Calculated properties

[MS0] tetragonal SnPd2La2 in P4/mbm, No. 127: density of states N(E) averaged over approximately E_F ± 0.2 eV = 0.625 states/eV per atom
[r2SCAN+rVV10] Nb2FeS6, Se_{S} (site 1 of 3) in a sheet, substituted fraction x = 1/18: density of states N(E) averaged over approximately E_F ± 0.4 eV = 0.197 states/eV per atom, degree of spin polarisation around E_F = -17.12 %, total spin magnetic moment of the cell = 7.415 μB, highest spin magnetic moment among all atomic sites = 2.539 μB
[rev-vdW-DF2] BaCaMg in I4mm: density of states N(E) averaged over approximately E_F ± 0.4 eV = 0.983 states/eV per atom
[MS1] orthorhombic ordered Ta0.75Nb0.25S2 in Immm, No. 71: density of states N(E) averaged over approximately E_F ± 0.4 eV = 0.487 states/eV per atom
[PET-OMat-S (machine-learned potential)] AlV2C MAX phase, Cr_{V}, substituted fraction x = 1/16: substitutional energy = 0.71 eV
[r²SCAN] CaIrZn2 in Cmcm: atomic volume = 18.9 Å³ per atom
[r²SCAN] cubic ordered Ta0.25Nb0.75C in Pm-3m, No. 221: density of states N(E) averaged over approximately E_F ± 0.4 eV = 0.341 states/eV per atom
[optPBE-vdW] Th3P4-type La3Te4: density of states N(E) averaged over approximately E_F ± 0.4 eV = 0.931 states/eV per atom
[r²SCAN] tetragonal Al4Pd3AgSr2 in P-4m2, No. 115: density of states N(E) averaged over approximately E_F ± 0.4 eV = 0.484 states/eV per atom
[HSE06] monoclinic TaKO3 in C2/c, No. 15: heat of formation = -2.64 eV/atom; vs experiment: TaKO3 (perovskite, Pm-3m): formation enthalpy -1408 kJ/mol (powder, calorimetry)
[SevenNet-0 (machine-learned potential)] hexagonal Ga3Rh2La3 in P-62m, No. 189: second-order elastic constant C44 = 13.00 GPa, max. Γ phonon freq. (computed cell) = 143.1 cm^-1, VRH Poisson's ratio = 0.445, v_L (polycrystal) = 3.157 km/s, v_t (polycrystal) = 0.996 km/s, θ_D from the mean sound velocity = 117.2 K
[PBEsol] AgAu8, (110)-oriented film, ≈12-Å-thick layer, film plane {100} in the underlying cubic frame, outermost Au exchanged for Cu: work function φ = 4.36 eV
[SOGGA] Mg3Y3CuSi2 in P-62m (remark: doubtful: it includes the strain energy of another functional's geometry): heat of formation = -0.55 eV/atom
[HSE06] monoclinic In2Cs2As2O in C2/m, No. 12, Se_{As}, substituted fraction x = 1/8: computed widest DOS gap near the Fermi level E_F = 1.396 eV, computed energy separation between the highest filled and lowest empty states = 0.000 eV
[PBEsol] Mg4LaCu in P-62m, neutral Mg vacancy (next to 2 Cu, 2 La and 8 Mg), 54-atom cell: density of states N(E) averaged over approximately E_F ± 0.4 eV = 0.674 states/eV per atom
[HSE06] Ti2In in P63/mmc, (11-20) surface, 9.4 Å film (remark: doubtful: it includes the strain energy of another functional's geometry): surface formation energy = 1.71 J/m²